Simulation summary

O3 Pt1 Zn1 (R3c) by r2SCAN+rVV10 -> volume per atom 10.5 Å^3/atom
YCo3 (P63/mmc), no spin by DFT (r2SCAN) -> volume per atom 13.7 Å^3/atom [experiment: YCo3 (R-3m): volume 14.77 Å³/atom (diffraction)]